Measurements on Rb2PdF6 (Fm-3m) find a volume of 17.48 Å³/atom (diffraction). Calculations on Rb2PdF6 (space group P6_3mc) with r²SCAN yield a cell volume per atom of 16.6 Å³ per atom.
With rev-vdW-DF2, we obtain for PtTeCl2 (space group C2/m) a cell volume per atom of 28.4 Å³ per atom.